Computed values

Experimentally, unstrained PbSnO3 (Fd-3m) has a band gap of 2.8 eV (powder, UV-vis diffuse reflectance). LDA predicts that PbSnO3 (space group C2/m) (+1.5% biaxial strain in the (001) plane) (remark: doubtful: the k-points may have missed a band edge, or a crossing of bands) has a theoretical VBM–CBM gap of 1.9 eV.

LDA predicts that Ti4CoPd (space group P4/mmm) has a theoretical VBM–CBM gap of 0.0 eV.

HSE06+D3(BJ) gives C$_2$H$_5$N$_7$O$_4$ (space group No. 14) (at 0.5 GPa) a theoretical VBM–CBM gap of 3.4 eV.

GAM gives W$_8$Pt (space group No. 139) (at 8 GPa) a theoretical VBM–CBM gap of 0.0 eV.

DD-r2SCANH gives C$_6$H$_6$N$_2$O$_2$Te (space group No. 2) (+2% biaxial strain in the (001) plane) a theoretical VBM–CBM gap of 4.3 eV.

HSE06 predicts that GaB$_4$As$_3$PSb (space group No. 1) (-1% biaxial strain in the (100) plane) has a theoretical VBM–CBM gap of 1.5 eV.

PBEsol predicts that RbKAgP (space group No. 11) has a theoretical VBM–CBM gap of 1.1 eV.

B3LYP gives CuAlF$_4$ (space group No. 215) (at 4 GPa) a theoretical VBM–CBM gap of 2.6 eV.

HSE06 predicts that YLuTi$_2$O$_6$ (space group No. 164) (on the lattice of YLuAl2O6) (remark: doubtful: a missing or small moment may come from starting with too little spin, or none) has a theoretical VBM–CBM gap of 0.0 eV.

Experimentally, LuB12 (Fm-3m) has a band gap of 0 eV (a metal, no gap). HISS predicts that LuB12 (space group Fm-3m) has a theoretical VBM–CBM gap of 0.0 eV.

HSE06 gives Sc$_4$ZnAuAg$_6$ (space group No. 107) a theoretical VBM–CBM gap of 0.0 eV.

HSE06 gives Zr$_5$Ni$_2$Au (space group No. 115) a theoretical VBM–CBM gap of 0.0 eV.